DFT results

Task: estimate the DFT-PBE result for Ga3AlN4 in P-43m (remark: without LO-TO splitting).
Answer: highest phonon wavenumber at q = 0 (without LO–TO splitting) 675 cm-1

Q: What does PET-OMat-S (machine-learned potential) give for InAlNSb in R3m (remark: without LO-TO splitting)?
A: The highest phonon wavenumber at q = 0 (without LO–TO splitting) is 660 cm-1.

Task: estimate the PET-OMAD-S+D3(BJ) (machine-learned potential) result for Sn2Pt2S7Se in P3m1 (remark: doubtful: it relaxed to a cell whose proportions differ from the given one's by over 8%; without LO-TO splitting).
Answer: highest phonon wavenumber at q = 0 (without LO–TO splitting) 336 cm-1

Task: estimate the DFT-PBE result for ordered LiTa0.5Nb0.5O3 in R-3 (-1.5% biaxial strain in the (0001) plane) (remark: without LO-TO splitting).
Answer: highest phonon wavenumber at q = 0 (without LO–TO splitting) 875 cm-1

Experiment gives unstrained ZnS (F-43m) a highest zone-centre phonon of 277 cm⁻¹ (Raman scattering at room temperature).
Q: What does Stillinger-Weber (force field) give for zinc-blende ZnS in F-43m (+3% biaxial strain in the (001) plane) (remark: without LO-TO splitting)?
A: The highest phonon wavenumber at q = 0 (without LO–TO splitting) is 465 cm-1.

When CuInO2 (R-3m) is measured, the highest zone-centre phonon is 678 cm⁻¹ (3-layer polytype, powder, Raman).
Task: estimate the PET-OMat-S (machine-learned potential) result for delafossite CuInO2 in R-3m (remark: without LO-TO splitting).
Answer: highest phonon wavenumber at q = 0 (without LO–TO splitting) 627 cm-1

Task: estimate the WC result for calcium gallium phosphide (CaGa2P2) in P6_3/mmc (remark: without LO-TO splitting).
Answer: highest phonon wavenumber at q = 0 (without LO–TO splitting) 328 cm-1

Q: What does PET-OMAD-S (machine-learned potential) give for BAl5N5P in P3m1 (remark: without LO-TO splitting)?
A: The highest phonon wavenumber at q = 0 (without LO–TO splitting) is 893 cm-1.

Task: estimate the PET-MAD-S 1.6 (machine-learned potential) result for Al2NP in R3m (remark: without LO-TO splitting).
Answer: highest phonon wavenumber at q = 0 (without LO–TO splitting) 676 cm-1

Task: estimate the GFN1-xTB (tight binding) result for ordered Sn0.3Ge0.3Si0.4 in Imm2 (remark: without LO-TO splitting).
Answer: highest phonon wavenumber at q = 0 (without LO–TO splitting) 439 cm-1

Q: What does rVV10 give for ordered Sn0.5Ge0.5S in Pmn2_1 (at 8 GPa) (remark: without LO-TO splitting)?
A: The highest phonon wavenumber at q = 0 (without LO–TO splitting) is 305 cm-1.

Q: What does PET-OMat-S (machine-learned potential) give for indium yttrium aluminum nitride (In2YAlN4) in Pm (remark: without LO-TO splitting)?
A: The highest phonon wavenumber at q = 0 (without LO–TO splitting) is 640 cm-1.

Q: What does DFT-PBEsol give for ordered Hf0.5Ti0.5O2 in I-4m2 (remark: without LO-TO splitting)?
A: The highest phonon wavenumber at q = 0 (without LO–TO splitting) is 684 cm-1.

Q: What does PET-OMat-S (machine-learned potential) give for AlSc4N5 in R-3m (remark: without LO-TO splitting)?
A: The highest phonon wavenumber at q = 0 (without LO–TO splitting) is 667 cm-1.

Task: estimate the DFT-PBE result for Sn3Se2Te in P-3m1 (+1.5% biaxial strain in the (0001) plane, other dimensions held) (remark: without LO-TO splitting).
Answer: highest phonon wavenumber at q = 0 (without LO–TO splitting) 140 cm-1

Task: estimate the SevenNet-l3i5 (machine-learned potential) result for CsCl-type NiMn (remark: without LO-TO splitting).
Answer: highest phonon wavenumber at q = 0 (without LO–TO splitting) 223 cm-1